CaCu₂SiS₄ (space group I4̄2m); r²SCAN; mean atomic volume: 19.6 Å^3/atom
Sr₂AlAsO₆ (space group Fm3̄m); GGA-PBEsol; mean atomic volume: 10.7 Å^3/atom
Na₂AuF (space group R3̄m); HSE; mean atomic volume: 16.3 Å^3/atom
In₅GaN₆ (space group P31m); HSE; mean atomic volume: 14.7 Å^3/atom
MgNi2Ga (space group P63/mmc); GGA-PBEsol; mean atomic volume: 13.7 Å^3/atom
Na₂CuPS₄ (space group I4̄2m); HSEsol; mean atomic volume: 21.3 Å^3/atom
Cs₂CaCd₂Se₄ (space group C2/m); PET-MAD-S 1.6 (machine-learned potential); mean atomic volume: 32.3 Å^3/atom
cubic Na₃Sb, -0.5% [001] uniaxial strain; MACE-MPA-0 (machine-learned potential); mean atomic volume: 26.2 Å^3/atom; vs experimental value: unstrained Na3Sb (P63/mmc): volume 29.48 Å³/atom (diffraction)
TeSeO6 (space group R-3), -1.2% uniaxial strain along [0001]; rev-vdW-DF2; mean atomic volume: 11.1 Å^3/atom
Ga₃In₂As₄Sb (space group Imm2); WC; mean atomic volume: 26.6 Å^3/atom
MgHgTe₂ (space group I4̄2d); HSE; mean atomic volume: 34.5 Å^3/atom
Rb₂LiTcO₄ (space group I4̄); revPBE0; mean atomic volume: 17.5 Å^3/atom
TaAlSi (space group Fdd2); r²SCAN; mean atomic volume: 15.3 Å^3/atom
CaSe2 (space group I4/mcm); r²SCAN; mean atomic volume: 24.7 Å^3/atom
InGaTe₂S (space group Cm); HSE06+D3(BJ); mean atomic volume: 27.2 Å^3/atom
HfTiTa8Mo2 (space group P-1); r²SCAN; mean atomic volume: 17.8 Å^3/atom